Calculated properties

1. HfO5Ti3 (space group P3): r2SCAN+U (remark: the magnetic order is undecided) magnetization M 0.21 Bohr magnetons per atom
2. Fe2Li2O9Os2(10-10) surface (space group P-3c1): r²SCAN surface energy 1.03 J m⁻²
3. Br5P (space group Pmmn): r2SCAN+rVV10 V/N 33.3 Å^3/atom; vs experimental value: Br5P (Pbcm): volume 32.83 Å³/atom (diffraction)
4. Cu2O5Ti2 (space group C2/m): r²SCAN E_form -2.15 eV atom⁻¹